Relaxed structures from a DFT study of interstitial Ru in MgF2 (P42/mnm)

They can include metastable forms and reference structures, such as a clean host or a free molecule. Learned potentials proposed many of the starting structures, and made any amorphous part.

A periodic cell (F128Mg64Ru, charge -1, atomic moments summing to 1 μB), relaxed in r2SCAN with forces of up to 0.17 eV/Å left:
193
Lattice="-9.2388 -9.2388 0 9.2388 -9.2388 0 0 -9.2388 12.1788" pbc="T T T"
F 1.102 -16.767 0.005
F -1.403 -15.259 0.004
F 3.194 -15.202 0.013
Mg -4.657 -13.818 0.004
F 1.403 -12.461 0
F 3.203 -10.635 0
Mg 9.053 -9.366 0.045
Ru -6.936 -9.243 0.004
Mg 0.012 -9.231 0
Mg 4.608 -9.247 0.001
F -3.045 -7.812 0.01
F 1.417 -7.843 0.001
F 6.007 -7.847 0.003
F 3.217 -6.017 0.001
Mg -4.62 -4.633 0.002
Mg 0.001 -4.606 -0.001
F -3.238 -3.253 0.008
Mg -2.327 -16.157 1.52
Mg 2.321 -16.165 1.543
F -3.722 -14.759 1.516
F -0.906 -12.947 1.51
F 3.717 -12.941 1.533
Mg 2.308 -11.557 1.524
Mg -7.011 -11.512 1.537
Mg -2.305 -11.548 1.515
F 0.912 -10.155 1.523
F 5.483 -10.172 1.529
F -3.652 -10.105 1.523
F -0.862 -8.305 1.534
F 3.706 -8.325 1.525
Mg 2.311 -6.92 1.526
F -3.699 -5.534 1.538
F 0.897 -5.542 1.529
F -0.933 -3.726 1.54
F -0.982 -17.599 1.557
F 0.934 -14.72 1.57
F -5.572 -12.978 1.562
Mg 6.9 -11.568 1.562
Mg -2.262 -6.899 1.552
F -8.775 -10.542 1.73
F -5.264 -8.073 1.673
F -3.238 -17.071 3.048
F -1.408 -15.248 3.039
Mg -4.636 -13.851 3.047
Mg -0.002 -13.846 3.05
F -3.22 -12.455 3.038
F -1.39 -10.64 3.046
F 3.207 -10.631 3.046
Mg 0.008 -9.24 3.05
Mg 4.614 -9.241 3.05
F 1.41 -7.846 3.048
Mg -0.054 -18.502 3.071
F 1.37 -17.086 3.075
F 3.172 -15.208 3.088
Mg 4.606 -13.876 3.052
F -7.783 -12.533 3.099
F 6 -12.493 3.073
F 1.398 -12.446 3.059
F -6.01 -10.629 3.071
F 7.662 -10.575 3.132
Mg -4.583 -9.231 3.055
F -3.112 -7.869 3.091
F -1.383 -5.997 3.077
F 3.217 -6.026 3.058
Mg 0.011 -4.608 3.054
F 0.887 -19.413 4.583
F -0.911 -17.553 4.593
F 3.729 -17.549 4.578
Mg -2.31 -16.163 4.554
Mg 2.296 -16.175 4.57
F -3.711 -14.768 4.561
F 0.895 -14.766 4.579
F 5.524 -14.786 4.576
F -5.51 -12.94 4.587
F -0.908 -12.936 4.567
F 3.721 -12.938 4.58
F 8.327 -12.931 4.574
Mg 6.886 -11.561 4.601
Mg -6.92 -11.549 4.57
Mg -2.311 -11.549 4.558
Mg 2.318 -11.545 4.571
F -3.706 -10.156 4.582
F 0.912 -10.155 4.569
F 5.474 -10.17 4.592
F -0.88 -8.32 4.582
F 3.707 -8.32 4.567
Mg -2.287 -6.926 4.59
Mg 2.303 -6.93 4.571
F 0.894 -5.546 4.582
Mg -0.002 -23.086 6.089
F -1.414 -19.88 6.106
F 3.211 -19.863 6.089
Mg -4.624 -18.462 6.09
Mg 0.005 -18.493 6.089
Mg 4.615 -18.469 6.088
F -3.206 -17.074 6.074
F 1.412 -17.096 6.089
F -6.026 -15.254 6.085
F 3.21 -15.259 6.092
F -1.403 -15.23 6.065
F 7.831 -15.242 6.105
Mg -4.617 -13.869 6.09
Mg 4.614 -13.873 6.091
Mg 0.006 -13.843 6.088
F -7.832 -12.462 6.095
F -3.211 -12.475 6.075
F 1.411 -12.458 6.088
F 6.022 -12.486 6.114
F -1.409 -10.635 6.079
F 3.209 -10.62 6.09
Mg 0.005 -9.248 6.092
F 1.408 -7.853 6.089
F -3.209 -7.843 6.102
F -0.908 -22.187 7.618
Mg -2.309 -20.793 7.625
Mg 2.316 -20.786 7.608
F -3.708 -19.402 7.586
F 0.914 -19.395 7.613
F 3.708 -17.562 7.61
F -5.507 -17.542 7.596
F -0.855 -17.546 7.588
Mg -6.938 -16.167 7.609
Mg -2.266 -16.154 7.578
Mg 2.302 -16.172 7.608
Mg 6.931 -16.168 7.622
F -8.348 -14.776 7.592
F -3.707 -14.784 7.605
F 0.899 -14.78 7.599
F 5.528 -14.781 7.613
F 3.725 -12.95 7.601
F -5.512 -12.931 7.597
F -0.904 -12.931 7.604
Mg -2.332 -11.552 7.59
Mg 2.325 -11.541 7.61
F -3.74 -10.159 7.597
F 0.892 -10.168 7.601
F -0.913 -8.322 7.599
F -3.044 -17.14 9.049
Mg 0.016 -23.104 9.133
F -3.211 -21.708 9.141
F 1.402 -21.69 9.121
F -1.381 -19.885 9.131
F 3.209 -19.871 9.132
Mg -4.566 -18.453 9.108
Mg 0.006 -18.475 9.129
Mg 4.612 -18.477 9.13
F -7.848 -17.087 9.109
F 1.413 -17.085 9.134
F 6.01 -17.077 9.134
F 3.223 -15.272 9.121
F 7.84 -15.262 9.142
F -6.074 -15.182 9.08
F -1.381 -15.223 9.106
Mg -4.63 -13.868 9.125
Mg 4.623 -13.872 9.13
Mg 0.014 -13.841 9.128
F -3.236 -12.481 9.103
F 1.448 -12.509 9.09
F -1.506 -10.61 9.09
F 3.25 -10.631 9.105
Mg -0.036 -9.247 9.124
F -5.086 -17.176 10.452
F 0.646 -10.407 10.504
F 0.953 -23.976 10.617
F -3.636 -19.357 10.621
F 5.482 -19.411 10.646
Mg -6.847 -16.201 10.641
Mg -2.28 -16.147 10.617
F -3.686 -14.751 10.64
F 0.902 -14.776 10.646
F 3.685 -12.998 10.609
F -0.919 -12.944 10.642
Mg -2.357 -11.58 10.628
Mg 2.299 -11.554 10.636
F -0.897 -22.196 10.663
F 3.723 -22.174 10.651
Mg -2.292 -20.798 10.659
Mg 2.308 -20.796 10.654
F 0.914 -19.392 10.655
F 3.708 -17.563 10.656
F 8.272 -17.613 10.658
F -0.862 -17.544 10.65
Mg 2.312 -16.16 10.656
Mg 6.926 -16.17 10.665
F 5.527 -14.77 10.67
Mg -4.428 -18.352 12.136
Mg 0.039 -23.138 12.175
F -3.216 -21.697 12.176
F -5.719 -20.187 12.171
F -1.387 -19.87 12.177
F 7.667 -19.905 12.169
F -1.381 -15.225 12.172
F 1.426 -12.515 12.166

A periodic cell (F128Mg64Ru, charge +1, atomic moments summing to 1 μB), relaxed in r2SCAN with forces of up to 0.12 eV/Å left:
193
Lattice="-9.2388 -9.2388 0 9.2388 -9.2388 0 0 -9.2388 12.1788" pbc="T T T"
F 1.122 -16.783 0.024
F -1.379 -15.279 0.005
F 3.212 -15.268 0.014
Mg 4.617 -13.857 0
F 1.393 -12.449 -0.001
F 3.225 -10.647 -0.001
Ru -6.931 -9.236 0.001
Mg -0.002 -9.232 0.001
Mg 4.621 -9.245 -0.001
F 6.058 -7.861 0.006
F -3.149 -7.792 0.001
F 1.393 -7.83 0.001
F 3.226 -6.028 0.001
Mg 0.002 -4.62 0
Mg 4.624 -4.634 0.002
F -3.231 -3.244 0.003
Mg 8.934 -9.209 0.057
Mg -2.335 -16.134 1.544
F -3.704 -14.752 1.522
F -5.553 -13.009 1.545
F 3.69 -12.972 1.527
F -0.93 -12.945 1.514
Mg -2.302 -11.56 1.531
Mg 6.898 -11.587 1.547
Mg 2.305 -11.543 1.522
F 0.899 -10.15 1.515
F 5.532 -10.157 1.521
F -5.58 -8.35 1.453
F -0.916 -8.324 1.526
F 3.719 -8.327 1.514
Mg -2.279 -6.894 1.536
Mg 2.313 -6.932 1.524
F -3.719 -5.535 1.524
F 0.921 -5.512 1.524
F -0.903 -3.71 1.53
F -0.972 -17.561 1.609
Mg 2.276 -16.028 1.577
F 0.908 -14.679 1.557
Mg -6.965 -11.667 1.576
F -8.472 -10.252 1.579
F -3.679 -10.124 1.551
F 1.399 -17.081 3.014
F -3.232 -12.451 3.044
F -6.048 -10.638 3.008
F -1.401 -10.643 3.048
F 3.226 -10.639 3.036
Mg 0.001 -9.242 3.043
Mg 4.621 -9.236 3.039
F -3.255 -7.827 3.021
F 1.394 -7.838 3.038
F 3.225 -6.029 3.049
Mg -0.029 -18.486 3.103
F -3.233 -17.06 3.056
F 3.233 -15.266 3.076
F -1.404 -15.237 3.053
Mg -4.616 -13.873 3.063
Mg 4.619 -13.857 3.058
Mg -0.026 -13.815 3.066
F -7.849 -12.489 3.096
F 6.01 -12.477 3.059
F 1.387 -12.436 3.05
F 7.81 -10.645 3.06
Mg -4.626 -9.251 3.067
F -1.404 -6.02 3.059
Mg -0.01 -4.636 3.062
F 0.913 -19.385 4.584
F -0.91 -17.557 4.593
F 3.69 -17.581 4.559
Mg -2.31 -16.158 4.575
Mg 2.294 -16.175 4.589
F -3.703 -14.759 4.577
F 0.907 -14.765 4.557
F 5.523 -14.777 4.57
F 8.321 -12.955 4.572
F -5.525 -12.936 4.565
F -0.918 -12.933 4.585
F 3.702 -12.95 4.569
Mg 6.919 -11.558 4.58
Mg -6.931 -11.549 4.592
Mg -2.316 -11.542 4.574
Mg 2.314 -11.539 4.561
F -3.722 -10.151 4.569
F 5.529 -10.152 4.559
F 0.915 -10.143 4.565
F -0.923 -8.335 4.558
F 3.705 -8.332 4.559
Mg -2.322 -6.939 4.57
Mg 2.309 -6.935 4.561
F 0.906 -5.543 4.572
F 1.398 -21.701 6.101
F -1.401 -19.882 6.089
F 3.22 -19.874 6.093
Mg -0.007 -18.482 6.113
Mg 4.616 -18.479 6.101
F -3.22 -17.073 6.09
F 1.391 -17.083 6.095
F -6.017 -15.254 6.078
F 3.215 -15.265 6.094
F -1.392 -15.25 6.087
Mg 0.008 -13.853 6.091
Mg 4.611 -13.863 6.087
Mg -4.62 -13.85 6.091
F 1.404 -12.451 6.084
F 6.011 -12.467 6.092
F -3.222 -12.447 6.094
F -1.397 -10.628 6.092
F 3.227 -10.633 6.084
Mg 0.003 -9.238 6.077
Mg 4.625 -9.234 6.065
F -3.223 -7.85 6.087
F 1.399 -7.843 6.086
F -1.398 -6.031 6.084
Mg 0 -4.628 6.087
F -0.917 -22.196 7.601
Mg -2.309 -20.797 7.604
Mg 2.31 -20.781 7.617
F -3.71 -19.398 7.585
F 0.914 -19.385 7.62
F -5.533 -17.571 7.594
F -0.91 -17.564 7.621
F 3.704 -17.574 7.613
Mg -6.928 -16.167 7.587
Mg -2.301 -16.158 7.598
Mg 2.305 -16.178 7.618
Mg 6.935 -16.174 7.604
F -8.334 -14.781 7.613
F -3.702 -14.761 7.606
F 0.916 -14.767 7.609
F 5.537 -14.782 7.594
F 3.713 -12.951 7.622
F -5.526 -12.935 7.607
F -0.904 -12.939 7.608
Mg -2.298 -11.539 7.608
Mg 2.325 -11.541 7.59
F -3.697 -10.142 7.621
F 0.929 -10.135 7.62
F -0.898 -8.326 7.61
Mg -0.004 -23.082 9.115
F -3.215 -21.718 9.126
F 1.393 -21.687 9.13
F -1.386 -19.896 9.123
F 3.224 -19.878 9.141
Mg -4.59 -18.469 9.076
Mg -0.001 -18.48 9.139
Mg 4.618 -18.475 9.136
F -3.191 -17.071 9.119
F 1.394 -17.077 9.143
F 6.019 -17.073 9.13
F 3.232 -15.28 9.128
F 7.85 -15.265 9.135
F -6.01 -15.228 9.083
F -1.392 -15.239 9.119
Mg 0 -13.86 9.121
Mg 4.645 -13.902 9.112
Mg -4.611 -13.841 9.117
F -3.216 -12.457 9.119
F 1.386 -12.45 9.102
Mg 0.006 -9.226 9.112
F -7.811 -17.078 9.171
F -1.364 -10.651 9.157
F 3.22 -10.635 9.165
F 0.933 -23.946 10.633
Mg -2.285 -20.821 10.635
F -3.648 -19.394 10.569
F 8.298 -17.593 10.628
F -5.387 -17.464 10.6
Mg 6.921 -16.157 10.648
Mg -2.28 -16.13 10.631
Mg -6.894 -16.049 10.603
F -3.717 -14.767 10.649
F 3.711 -13.038 10.621
Mg 2.344 -11.689 10.601
Mg -2.341 -11.583 10.643
F -0.916 -22.203 10.657
F 3.698 -22.204 10.654
Mg 2.305 -20.784 10.655
F 0.9 -19.389 10.664
F 5.535 -19.393 10.652
F -0.913 -17.559 10.657
F 3.72 -17.566 10.663
Mg 2.313 -16.173 10.657
F 5.549 -14.771 10.666
F 0.929 -14.745 10.651
F -0.901 -12.943 10.655
F 0.96 -10.127 10.726
Mg -4.315 -18.508 12.122
Mg -0.005 -23.083 12.177
F -3.241 -21.676 12.173
F -5.741 -20.173 12.155
F -1.438 -19.856 12.173
F 7.768 -19.925 12.177
F -1.389 -15.233 12.175
F 1.407 -12.448 12.164

A periodic cell (F52Mg26Ru, charge +4, net moment 2 μB), relaxed in HSE06:
79
Lattice="9.2388 0 -3.0447 0 4.6194 -9.1341 4.6194 9.2388 0" pbc="T T T"
F 10.48 13.113 -10.79
F 10.229 8.52 -10.686
Mg 11.534 11.285 -10.692
Mg 6.958 7.219 -10.608
F 8.263 9.984 -10.614
F 8.011 5.392 -10.509
Mg 9.421 4.661 -9.2
F 10.621 6.169 -9.23
F 12.483 12.415 -9.188
Ru 2.314 4.634 -9.126
Mg 6.531 4.601 -9.078
F 1.309 6.258 -9.127
F 5.929 6.353 -9.131
F 3.294 7.794 -9.15
F 7.998 7.803 -9.086
Mg 9.317 9.222 -9.08
Mg 4.627 9.252 -9.127
F 5.959 10.711 -9.105
F 10.57 10.725 -9.114
F 7.941 12.249 -9.128
F 3.411 5.41 -7.808
F 8.082 5.394 -7.822
F 1.22 3.832 -7.736
F 5.673 3.76 -7.616
Mg 6.975 7.119 -7.554
F 10.319 8.416 -7.569
F 5.673 8.529 -7.58
F 3.637 9.954 -7.56
F 12.908 10.072 -7.588
Mg 2.362 7.257 -7.529
F 8.358 9.994 -7.545
Mg 6.974 11.258 -7.516
Mg 11.537 11.398 -7.544
F 3.274 3.147 -6.16
F 7.896 3.185 -6.166
Mg 9.153 4.682 -6.157
F 5.926 6.125 -6.179
F 10.507 6.124 -6.154
Mg 4.66 4.581 -6.113
F 3.389 7.767 -6.026
F 7.986 7.761 -6.011
Mg 4.679 9.228 -6.016
Mg 9.339 9.203 -6.009
F 5.916 10.741 -6.023
F 10.596 10.7 -5.999
Mg 2.317 2.323 -4.561
Mg 6.955 2.487 -4.621
F 0.967 3.824 -4.599
F 5.584 3.813 -4.576
F 10.134 3.891 -4.62
F 3.628 5.449 -4.646
F 8.174 5.468 -4.597
Mg 11.518 6.765 -4.611
Mg 6.877 6.939 -4.581
Mg 2.376 6.946 -4.539
F 5.626 8.436 -4.473
F 8.286 10.061 -4.522
F 12.819 10.125 -4.549
F 10.41 8.491 -4.343
F 3.338 3.144 -3.098
F 7.921 3.16 -3.051
Mg 4.574 4.657 -3.104
Mg 9.175 4.663 -3.085
F 5.865 6.118 -3.094
F 10.494 6.082 -3.078
Mg 11.962 9.284 -3.087
F 1.361 1.499 -2.961
F 6.009 1.47 -2.976
F 12.563 7.532 -3.034
Mg 9.071 9.224 -2.966
Mg 4.594 9.303 -3.006
F 7.871 7.716 -2.934
F 3.327 7.759 -2.941
Mg 2.28 2.626 -1.605
F 5.616 3.93 -1.56
Mg 6.891 6.627 -1.591
F 3.58 5.355 -1.541
F 3.414 0.813 -1.384
F 5.843 8.475 -1.313

A periodic cell (F52Mg26Ru, charge +3, net moment 1 μB), relaxed in HSE06:
79
Lattice="9.2388 0 -3.0447 0 4.6194 -9.1341 4.6194 9.2388 0" pbc="T T T"
F 10.488 13.11 -10.788
F 10.244 8.526 -10.664
Mg 11.536 11.285 -10.694
Mg 6.956 7.219 -10.605
F 8.248 9.978 -10.635
F 8.003 5.395 -10.511
Mg 9.438 4.646 -9.227
F 10.577 6.193 -9.187
F 12.481 12.41 -9.184
Ru 2.317 4.632 -9.127
Mg 6.521 4.591 -9.07
F 1.299 6.317 -9.11
F 5.941 6.347 -9.127
F 3.295 7.828 -9.147
F 7.99 7.813 -9.085
Mg 9.3 9.243 -9.083
Mg 4.627 9.252 -9.127
F 5.959 10.677 -9.108
F 10.582 10.723 -9.11
F 7.955 12.188 -9.144
F 8.086 5.389 -7.825
F 1.189 3.805 -7.694
F 3.429 5.45 -7.693
F 5.69 3.747 -7.604
Mg 2.353 7.186 -7.554
F 10.297 8.44 -7.557
F 5.654 8.499 -7.574
F 3.665 9.991 -7.551
F 12.934 10.06 -7.556
Mg 6.976 7.113 -7.55
F 8.331 10.002 -7.537
Mg 6.968 11.324 -7.543
Mg 11.558 11.384 -7.537
F 7.904 3.183 -6.162
Mg 4.599 4.624 -6.165
Mg 9.175 4.665 -6.163
F 5.942 6.12 -6.173
F 10.501 6.13 -6.155
F 3.28 3.136 -6.132
F 3.35 7.797 -6.037
F 7.991 7.755 -6.01
Mg 4.682 9.223 -6.009
Mg 9.317 9.22 -6.002
F 5.941 10.72 -6.031
F 10.589 10.702 -6.003
Mg 2.317 2.323 -4.56
Mg 6.934 2.501 -4.628
F 0.964 3.817 -4.609
F 5.558 3.824 -4.609
F 10.161 3.883 -4.628
F 8.194 5.444 -4.609
F 3.621 5.482 -4.638
Mg 11.516 6.772 -4.615
Mg 6.895 6.913 -4.572
F 12.802 10.137 -4.56
Mg 2.358 6.972 -4.548
F 5.632 8.403 -4.482
F 8.29 10.068 -4.511
F 10.407 8.496 -4.34
F 3.312 3.165 -3.089
F 7.909 3.161 -3.055
Mg 9.192 4.642 -3.082
Mg 4.572 4.662 -3.111
F 5.904 6.088 -3.083
F 10.502 6.072 -3.08
Mg 11.971 9.293 -3.095
F 1.354 1.51 -2.988
F 6.011 1.475 -2.981
F 12.551 7.537 -3.038
F 7.915 7.692 -2.978
Mg 4.655 9.261 -2.955
F 3.311 7.765 -2.947
Mg 9.054 9.239 -2.938
Mg 2.285 2.561 -1.577
F 5.588 3.894 -1.569
Mg 6.9 6.699 -1.566
F 3.599 5.386 -1.546
F 3.445 0.841 -1.427
F 5.824 8.435 -1.427

A periodic cell (F52Mg26Ru, charge +2), relaxed in HSE06 with forces of up to 0.29 eV/Å left:
79
Lattice="9.2388 0 -3.0447 0 4.6194 -9.1341 4.6194 9.2388 0" pbc="T T T"
Mg 6.944 7.024 -10.654
F 10.195 8.424 -10.653
F 8.307 10.062 -10.663
Mg 11.558 11.463 -10.661
F 10.233 12.957 -10.735
F 8.269 5.53 -10.581
F 10.667 6.042 -9.19
F 12.486 12.463 -9.173
Mg 5.031 4.543 -9.14
Ru 2.326 4.618 -9.136
Mg 9.252 4.657 -9.092
F 6.043 6.117 -9.132
F 1.16 6.266 -9.14
F 3.243 7.797 -9.138
F 7.891 7.85 -9.134
Mg 4.631 9.243 -9.136
Mg 9.28 9.237 -9.115
F 6.02 10.689 -9.133
F 10.62 10.694 -9.112
F 8.104 12.22 -9.131
F 3.63 5.441 -7.754
F 1.013 3.809 -7.749
F 8.312 5.539 -7.617
Mg 6.978 6.992 -7.598
Mg 2.32 7.104 -7.55
F 10.221 8.337 -7.618
F 5.581 8.383 -7.623
F 3.706 10.094 -7.605
F 8.34 10.058 -7.585
F 12.965 10.132 -7.629
Mg 6.968 11.373 -7.556
Mg 11.611 11.527 -7.596
F 5.624 3.737 -7.542
F 3.222 3.207 -6.147
F 7.871 3.208 -6.084
Mg 4.638 4.604 -6.059
Mg 9.206 4.657 -6.1
F 10.623 6.036 -6.116
F 5.962 6.072 -6.13
F 3.301 7.806 -6.061
F 7.878 7.831 -6.066
Mg 4.656 9.225 -6.082
Mg 9.296 9.21 -6.081
F 5.989 10.668 -6.066
F 10.631 10.659 -6.098
Mg 2.322 2.314 -4.568
Mg 6.89 2.34 -4.585
F 0.931 3.731 -4.573
F 5.537 3.735 -4.553
F 10.161 3.809 -4.597
F 3.684 5.495 -4.591
F 8.281 5.53 -4.563
Mg 6.921 6.943 -4.589
Mg 11.524 6.875 -4.584
F 10.19 8.328 -4.564
F 8.332 10.136 -4.564
F 12.878 10.13 -4.639
Mg 2.341 6.924 -4.548
F 5.578 8.372 -4.546
F 3.274 3.199 -3.071
F 7.882 3.173 -3.07
Mg 4.607 4.642 -3.055
Mg 9.222 4.63 -3.067
F 5.962 6.061 -3.076
Mg 9.249 9.21 -3.089
Mg 4.625 9.263 -3.078
Mg 8.851 0.085 -3.041
F 1.421 1.421 -2.99
F 6.015 1.405 -3.008
F 10.611 6.018 -3.047
F 3.301 7.795 -3.006
F 7.834 7.825 -2.992
F 12.459 7.75 -3.049
Mg 2.295 2.495 -1.581
Mg 6.943 6.764 -1.586
F 5.557 3.773 -1.532
F 3.682 5.484 -1.513
F 3.63 0.82 -1.388
F 5.633 8.428 -1.383

A periodic cell (F52Mg26Ru, charge +1, net moment 1 μB), relaxed in HSE06 with forces of up to 0.14 eV/Å left:
79
Lattice="9.2388 0 -3.0447 0 4.6194 -9.1341 4.6194 9.2388 0" pbc="T T T"
Mg 6.943 7.007 -10.663
F 8.312 10.067 -10.69
Mg 11.558 11.479 -10.653
F 10.231 12.945 -10.731
F 8.271 5.541 -10.584
F 10.19 8.42 -10.626
Mg 4.942 4.594 -9.182
F 10.653 6.028 -9.167
F 8.129 12.174 -9.156
Ru 2.321 4.626 -9.135
Mg 9.231 4.625 -9.094
F 6.077 6.097 -9.121
F 1.135 6.311 -9.114
F 3.233 7.832 -9.123
F 7.869 7.866 -9.133
Mg 4.631 9.243 -9.136
Mg 9.247 9.261 -9.115
F 6.03 10.654 -9.147
F 10.627 10.665 -9.112
F 12.419 12.474 -9.131
F 3.671 5.502 -7.693
F 5.591 3.746 -7.579
F 8.33 5.544 -7.602
Mg 6.976 6.981 -7.595
Mg 2.301 7.058 -7.565
F 10.185 8.34 -7.616
F 5.56 8.36 -7.616
F 3.724 10.119 -7.597
F 8.309 10.091 -7.578
F 12.966 10.14 -7.61
Mg 6.907 11.446 -7.568
Mg 11.581 11.534 -7.597
F 5.4 12.859 -7.569
F 3.206 3.224 -6.134
F 7.865 3.212 -6.085
Mg 4.626 4.618 -6.085
Mg 9.231 4.636 -6.095
F 10.635 6.026 -6.115
F 5.994 6.056 -6.113
F 3.263 7.827 -6.067
F 7.867 7.841 -6.067
Mg 4.647 9.222 -6.071
Mg 9.271 9.231 -6.087
F 10.637 10.655 -6.096
F 6.024 10.617 -6.048
Mg 2.322 2.314 -4.569
Mg 6.921 2.333 -4.585
F 0.91 3.706 -4.562
F 5.536 3.727 -4.572
F 10.193 3.776 -4.604
F 3.705 5.526 -4.594
F 8.317 5.527 -4.566
Mg 2.323 6.93 -4.558
Mg 6.94 6.937 -4.578
Mg 11.525 6.886 -4.587
F 10.171 8.323 -4.58
F 12.911 10.121 -4.603
F 8.352 10.161 -4.575
F 5.559 8.341 -4.543
F 6.083 1.393 -3.051
F 7.874 3.202 -3.069
F 3.239 3.25 -3.089
Mg 4.616 4.645 -3.065
Mg 9.255 4.605 -3.067
F 6 6.04 -3.07
F 12.424 7.771 -3.061
Mg 4.637 9.249 -3.052
Mg 9.271 9.242 -3.088
Mg 8.94 0.034 -3
F 1.438 1.404 -3.004
F 10.632 6.001 -3.049
F 3.269 7.811 -3.024
F 7.849 7.839 -3.015
F 3.862 1.008 -1.568
Mg 2.357 2.421 -1.569
Mg 6.962 6.809 -1.572
F 5.539 3.748 -1.54
F 3.703 5.507 -1.521
F 5.593 8.365 -1.443

A periodic cell (F52Mg26Ru, net moment 2 μB), relaxed in HSE06:
79
Lattice="9.2388 0 -3.0447 0 4.6194 -9.1341 4.6194 9.2388 0" pbc="T T T"
Mg 6.962 6.974 -10.673
F 8.313 10.087 -10.702
F 10.189 12.965 -10.676
F 8.313 5.521 -10.64
F 10.189 8.4 -10.614
Mg 11.539 11.512 -10.643
F 10.658 6.011 -9.162
F 1.127 6.373 -9.159
Ru 2.321 4.625 -9.135
Mg 9.231 4.617 -9.119
Mg 4.85 4.661 -9.123
F 6.125 6.066 -9.129
F 3.22 7.878 -9.138
F 7.86 7.865 -9.139
Mg 4.631 9.243 -9.136
Mg 9.231 9.273 -9.124
F 6.043 10.608 -9.134
F 10.637 10.649 -9.109
F 8.137 12.112 -9.112
F 12.397 12.489 -9.117
F 5.582 3.739 -7.567
F 8.354 5.555 -7.614
Mg 11.543 6.931 -7.627
Mg 2.333 7.003 -7.593
Mg 6.972 6.97 -7.588
F 5.542 8.335 -7.61
F 10.144 8.324 -7.62
F 8.308 10.082 -7.56
F 3.728 10.151 -7.604
F 12.974 10.169 -7.623
Mg 6.924 11.479 -7.579
Mg 11.566 11.546 -7.598
F 3.895 5.705 -7.509
F 5.367 12.772 -7.51
F 3.218 3.236 -6.105
F 7.853 3.226 -6.084
Mg 4.649 4.638 -6.061
Mg 9.234 4.638 -6.101
F 6.093 6.012 -6.067
F 10.638 6.02 -6.12
F 7.863 7.847 -6.062
F 3.208 7.887 -6.064
Mg 4.635 9.233 -6.086
Mg 9.268 9.229 -6.081
F 6.054 10.592 -6.05
F 10.649 10.641 -6.098
Mg 2.322 2.314 -4.569
Mg 6.936 2.321 -4.583
F 0.897 3.697 -4.567
F 5.528 3.698 -4.559
F 10.194 3.785 -4.622
F 8.358 5.543 -4.561
F 3.731 5.555 -4.563
Mg 6.959 6.936 -4.555
Mg 11.529 6.897 -4.593
F 5.532 8.312 -4.574
F 10.148 8.312 -4.568
F 12.919 10.128 -4.614
F 8.366 10.17 -4.57
F 6.105 1.377 -3.065
F 7.864 3.217 -3.072
F 3.209 3.275 -3.087
Mg 4.628 4.634 -3.051
Mg 9.271 4.594 -3.058
F 6.055 5.98 -3.073
F 12.377 7.801 -3.052
F 3.17 7.855 -3.069
Mg 4.614 9.229 -3.076
Mg 9.271 9.25 -3.063
Mg 13.652 9.206 -3.058
F 1.426 1.392 -3.032
F 10.641 6.002 -3.043
F 7.843 7.856 -3.019
F 3.896 1.095 -1.628
Mg 2.339 2.388 -1.558
F 5.368 8.162 -1.627
F 5.535 3.716 -1.533
F 3.721 5.532 -1.527
Mg 6.93 6.864 -1.543

A periodic cell (F52Mg26Ru, charge -1, net moment 1 μB), relaxed in HSE06 with forces of up to 0.15 eV/Å left:
79
Lattice="9.2388 0 -3.0447 0 4.6194 -9.1341 4.6194 9.2388 0" pbc="T T T"
Mg 6.944 6.948 -10.677
F 8.316 10.103 -10.712
F 10.173 12.961 -10.675
F 8.311 5.52 -10.625
F 10.166 8.373 -10.587
Mg 11.54 11.532 -10.622
Mg 4.795 4.733 -9.155
F 7.661 3.305 -9.051
Ru 2.309 4.621 -9.126
Mg 9.195 4.605 -9.106
F 6.168 6.044 -9.101
F 10.63 6.003 -9.111
F 1.122 6.335 -9.124
F 3.196 7.902 -9.118
F 7.835 7.874 -9.131
Mg 4.622 9.239 -9.127
Mg 9.19 9.29 -9.12
F 6.047 10.577 -9.137
F 10.624 10.632 -9.106
F 8.124 12.143 -9.137
F 5.52 3.736 -7.567
F 8.367 5.565 -7.575
Mg 2.323 6.948 -7.587
Mg 11.518 6.939 -7.622
Mg 6.965 6.961 -7.572
F 5.525 8.32 -7.597
F 10.099 8.331 -7.61
F 3.703 10.141 -7.592
F 8.284 10.138 -7.559
F 12.958 10.182 -7.616
Mg 6.834 11.596 -7.592
Mg 11.511 11.55 -7.585
F 3.96 5.79 -7.444
F 5.076 12.552 -7.397
F 7.837 3.226 -6.082
F 3.194 3.251 -6.061
Mg 4.635 4.636 -6.053
Mg 9.253 4.606 -6.081
F 10.644 5.998 -6.11
F 7.838 7.862 -6.056
F 12.357 7.879 -6.125
Mg 4.622 9.235 -6.079
Mg 9.228 9.255 -6.084
F 10.645 10.633 -6.082
F 6.126 5.979 -6.039
F 3.17 7.904 -6.049
F 6.074 10.557 -6.037
Mg 2.311 2.31 -4.56
Mg 6.971 2.308 -4.579
F 0.868 3.674 -4.561
F 10.199 3.725 -4.607
F 8.384 5.53 -4.554
Mg 11.516 6.898 -4.593
F 5.506 8.286 -4.575
F 10.114 8.296 -4.59
F 12.961 10.121 -4.596
F 8.374 10.185 -4.559
F 5.525 3.677 -4.548
F 3.737 5.574 -4.545
Mg 6.965 6.921 -4.543
F 6.199 1.318 -3.112
F 1.429 1.371 -3.059
F 7.859 3.227 -3.06
F 3.169 3.303 -3.085
F 6.074 5.954 -3.072
F 12.314 7.815 -3.065
F 7.852 7.855 -3.052
Mg 4.608 9.223 -3.067
Mg 9.287 9.255 -3.059
Mg 4.622 4.625 -3.042
Mg 9.293 4.569 -3.045
F 10.647 5.986 -3.033
Mg 13.69 9.124 -3.007
F 4.16 1.304 -1.722
F 5.287 8.07 -1.677
Mg 2.408 2.269 -1.53
F 5.54 3.718 -1.528
F 3.718 5.539 -1.523
Mg 6.921 6.909 -1.534
